With GFN1-xTB (tight binding), we obtain for Ge₇Si in Pmm2 (-3% equibiaxial strain in (100)) an average volume per atom of 23.3 Å^3/atom.
With PBEsol, we obtain for antiperovskite Ca₃SnO a formation energy of -1.70 eV atom⁻¹.
As measured, Al0.25Ga0.75N (alloy, amorphous) has an optical gap of 4.1 eV (film, from transmission cutoff near 300 nm, UV-visible transmission). Calculations on Ga₃AlN₄ in P4̄3m with mBJ yield a computed band gap of 3.45 eV.
Calculations on MgZnSi₂O₆ in Pmc2₁ with PBE yield an average volume per atom of 8.5 Å^3/atom.
Calculations on ruthenium monosilicide in F4̄3m with PET-OMAD-S (machine-learned potential) yield an average volume per atom of 18.1 Å^3/atom.
Measurements on Sb2Te3 (R-3m) find a shear modulus of 18 GPa (polycrystal, 300 K, resonant ultrasound) and a Young's modulus of 45 GPa (polycrystal, 300 K, resonant ultrasound). Calculations on antimony(III) telluride in R3̄m with PBE+D3(BJ) yield a shear modulus (VRH average) of 26.42 GPa, an isotropic Young's modulus in the Voigt–Reuss–Hill (VRH) scheme of 65.08 GPa, a C11 of 82.17 GPa, a C12 of 18.87 GPa, a C13 of 28.08 GPa and a C33 of 53.24 GPa.
Calculations on Sb₄Se₃SI₄ in Pm (+2% axial strain in the [100] direction) with LDA (remark: doubtful: it includes the strain energy of another functional's geometry) yield a strain energy of 3.003 meV per atom.
With AM05, we obtain for Ti₄Hf₂C₅ in R3̄m (remark: doubtful: it includes the strain energy of another functional's geometry) a formation energy of -0.68 eV atom⁻¹.
When Si3N4 (amorphous) is measured, the electron mass is 0.5 m_e (film, approximate value). Calculations on β-silicon nitride in P6₃/m (+1.5% equibiaxial strain in (112̄0)) with PBE+D3(BJ) yield an electron band mass of 0.50 mₑ.
With PBEsol, we obtain for a sheet of GeIn₂Te₄ (+0.75% in-plane biaxial strain) a work function φ of 5.21 eV.
With AM05, we obtain for Y₂MgP₂Br₂ in R3m (remark: doubtful: it includes the strain energy of another functional's geometry) a formation energy of -1.24 eV atom⁻¹.
In experiments on unstrained SiC (4H, P63mc), the band gap is 3.2 eV (indirect). With PBE+D3(BJ), we obtain for 4H-SiC in P63mc (+3% uniaxial strain along [0001]) a computed band gap of 2.03 eV.